NbRh (P4/mmm): theory against experiment

### Lattice constant c
| source | value | notes |
|---|---|---|
| DFT-PBEsol | 3.825 Å | calculated |
| DFT-PBE | 3.869 Å | calculated |
| DFT-r2SCAN | 3.845 Å | calculated |
| experiment | 3.809 Å | diffraction |

### Superconducting temperature
| source | value | notes |
|---|---|---|
| anisotropic Eliashberg theory in PBEsol | 5.8 K | calculated |
| isotropic Eliashberg theory in PBEsol | 5.3 K | calculated |
| experiment | 3.76 K | L1_0 |

### Volume
| source | value | notes |
|---|---|---|
| DFT-PBE | 15.87 Å³/atom | calculated |
| AM05 | 15.25 Å³/atom | calculated |
| DFT-HSE06 | 15.39 Å³/atom | calculated |
| PET-OMAD-S (machine-learned potential) | 15.31 Å³/atom | calculated |
| WC | 15.43 Å³/atom | calculated |
| SCAN+rVV10 | 15.38 Å³/atom | calculated |
| TM | 15.54 Å³/atom | calculated |
| DFT (LDA) | 15.01 Å³/atom | calculated |
| HISS | 15.32 Å³/atom | calculated |
| LAK | 16.56 Å³/atom | calculated |
| CHGNet 0.3.0 (machine-learned potential) | 16.12 Å³/atom | calculated |
| DFT-PBEsol | 15.32 Å³/atom | calculated |
| DFT-r2SCAN | 15.63 Å³/atom | calculated |
| optB88-vdW | 15.83 Å³/atom | calculated |
| experiment | 15.38 Å³/atom | diffraction |